Simulation summary

| Crystal | Space group | System | Theory | WF [eV] | experimental value |
|---|---|---|---|---|---|
| strontium tin germanide Sr2SnGe | P21/m | (0 0 1) surface, Sr termination above Sn | r²SCAN | 1.93 | - |
| TiMnFeGe | F-43m | (100) surface, ending in MnFe over TiGe | r²SCAN | 3.72 | - |
| Mn-Fe compound MnFe5 | Amm2 | (1 0 2) surface, Fe termination above Fe and 2 Fe | r²SCAN | 4.17 | - |
| Fe2CoGe | F-43m | (111) surface, ending in Fe over Ge | r²SCAN | 3.61 | - |
| chalcopyrite ZnSnN2 | I-42d | (001) surface, ending in Zn (out of ZnSn) over 2 N | r²SCAN | 5.00 | ZnSnN2 (Pna21): work function 4.04 eV (film, (001) face, UPS) |
| manganese (Mn) | P4132 | (1 1 1) surface, 3 Mn termination above 3 Mn and 3 Mn | r²SCAN | 3.70 | Mn (I-43m): work function 3.83 eV (average of many determinations) |
| YAg2In | Fm-3m | (111) surface, ending in half a plane of Ag over Y | r²SCAN | 3.42 | - |
| (0001) Sc3Rh3GeAs2 surface | P-62m | Sc3Ge termination above Rh3As2 | r²SCAN | 4.01 | - |
| lanthanum iridium antimonide La2Ir3Sb4 | Pnma | (1 0 1) surface, La termination above Ir | r²SCAN | 3.98 | - |
| Pt3Al | I4/mcm | (001) surface, ending in PtAl over 2 Pt | r²SCAN | 4.96 | - |
| Zr-Ni-Zn compound ZrNi4Zn | F-43m | (1 1 1) surface, half a layer of Zn termination above 3 Ni | r²SCAN | 4.43 | - |
| Fe-Ga compound FeGa | R-3m | (11-20) surface, 2 Ga termination above Fe2Ga2 | r²SCAN | 4.61 | - |
| barium nickel nitride Ba8Ni6N7 | C2/c | (1 1 -1) surface, half a layer of Ba termination above BaNi and N | r²SCAN | 2.19 | - |
| magnesium nickel germanide MgNiGe | Pnma | (0 0 1) surface, Mg termination above Ge | r²SCAN | 3.61 | - |
| Sc-Zr-Ru compound ScZr2Ru3 | P4/mmm | (1 0 0) surface, 3 Ru termination above ScZr2 | r²SCAN | 4.13 | - |
| strontium gallium nitride Sr6Ga5N | R-3c | (10-11) surface, Ga termination above Sr, Sr (out of Sr2Ga) and Sr | r²SCAN | 2.66 | - |
| Sc-Ga compound ScGa2 | Cmmm | (1 1 0) surface, Ga termination above Ga and Sc | r²SCAN | 4.46 | - |
| Y-Ag-Zn compound YAg2Zn3 | P6/mmm | (10-11) surface, half a layer of Ag termination above YZn2 | r²SCAN | 3.87 | - |
| calcium cobalt rhodium oxide Ca2CoRhO6 | P-1 | (0 1 0) surface, half a layer of Co termination above O | r²SCAN | 4.31 | - |
| (0 0 1) alpha-molybdenum disilicide surface | I4/mmm | Si termination above Mo | r²SCAN | 4.58 | MoSi2 (I4/mmm): work function 4.73 eV |
| Tm-Al compound TmAl2 | Fd-3m | (1 1 1) surface, half a layer of Tm termination above 3 Al | r²SCAN | 2.76 | - |
| Co-Ir compound Co4Ir5 | Immm | (0 0 1) surface, half a layer of Ir termination above Co2Ir | r²SCAN | 5.09 | - |
| zirconium indium nitride Zr2InN | P63/mmc | (10-10) surface, Zr2In termination above Zr2In | r²SCAN | 3.70 | - |
| (1 0 0) La3B2N4 surface | Immm | La3B2N4 termination above La3B2N4 | r²SCAN | 3.01 | - |